Simulation summary

According to DFT (PBEsol), Si3Ge (P-4m2) has a volume per atom of 20.6 A^3/atom. At the DFT (PBEsol) level, TiNb₂Hf₂C₅ (I4mm) (under an applied pressure of 2 GPa) shows a volume per atom of 11.2 A^3/atom. According to DFT (PBE), CrBa₂Si₃ (Pnma) has a volume per atom of 26.7 A^3/atom. At the DFT (PBEsol) level, Ca2NBr (R-3m) (+0.75% biaxial strain in the (0001) plane) shows a volume per atom of 20.0 A^3/atom. According to TPSS, AlSc₃N₄ (R3̄m) has a volume per atom of 10.7 A^3/atom. At the DFT-LDA level, YScO3 (R-3) shows a volume per atom of 12.4 A^3/atom. According to SevenNet-l3i5 (machine-learned potential), AlInMgO₄ (R3m) has a volume per atom of 11.5 A^3/atom. According to DFT (PBEsol), w-BN (P63mc) (-0.75% biaxial strain in the (0001) plane) has a volume per atom of 5.8 A^3/atom. In experiments on unstrained BN (F-43m), the volume is 5.91 Å³/atom (diffraction).